Calculated properties

orthorhombic Cu8 Nb1 V1 (Cmmm) by PBEsol → density of states within about 0.2 eV of the Fermi energy 0.559 states/eV per atom, Hill shear modulus 61.63 GPa, Young's modulus E in the Hill approximation 165.2 GPa, Poisson's ratio (Hill) 0.340, polycrystalline P-wave velocity 5.335 km/s, transverse wave speed cT in a polycrystalline solid 2.625 km/s
monoclinic I5 Li1 Sn2 (C2) by PBEsol → total (electronic + ionic) dielectric constant 28.9
monoclinic B1 F2 (P2_1/c), at p = 4 GPa by r²SCAN+D3(BJ) → lowest ω_opt(Γ) (< 0 if imaginary) 22.14 cm^-1
rhombohedral Al4 As4 Hg1 S1 (R3m), at the lattice parameters of HgGa4As4S by PBEsol (remark: without LO-TO splitting) → ω_max(Γ) 453 cm^-1
trigonal Rh3 Sb1 Zn2 (P-3m1), +3% [11-20] uniaxial strain by PET-OMat-S (machine-learned potential) → lowest ω_opt(Γ) (< 0 if imaginary) 87.01 cm^-1
rhombohedral F6 Ni1 Rh1 (R-3), +2.4% (0001) biaxial strain by HSE06 → total magnetic moment per atom 0.38 μ_B/atom
hexagonal molybdenum phosphide by PBEsol → ρ(300 K) 10.2 μΩ-cm
AlInGaBAs4 (Pm) by HSEsol → volume per atom 21.1 Å^3/atom
wurtzite InAs (P63mc) by PBEsol → volume per atom 28.2 Å^3/atom [experiment: InAs (F-43m): volume = 27.79 Å³/atom (diffraction)]
orthorhombic Si6 Ti2 Zr1 (C222) by HSE06 → volume per atom 14.8 Å^3/atom
rhombohedral C3 Mo1 N1 Ti3 (R3m) by HSE06 (remark: doubtful: it includes the strain energy of another functional's geometry) → ΔEf -0.99 eV/atom
tetragonal As1 Ga4 N1 P2 (P-4m2) by PBEsol → ΔEf -0.26 eV/atom
orthorhombic vanadium disilicide (Fddd) by HSE06 → lowest ω_opt(Γ) (< 0 if imaginary) 214.1 cm^-1
monoclinic Al1 In1 Se3 (Cc) by r²SCAN+SOC → electron effective mass 0.21 m_0
orthorhombic Au2 K2 S1 Se1 (Pmc2_1) by r2SCAN → total (electronic + ionic) dielectric constant 7.2
GaAl2P2Sb (I-4m2), at 4 GPa by HSE06 → computed electronic band gap 1.52 eV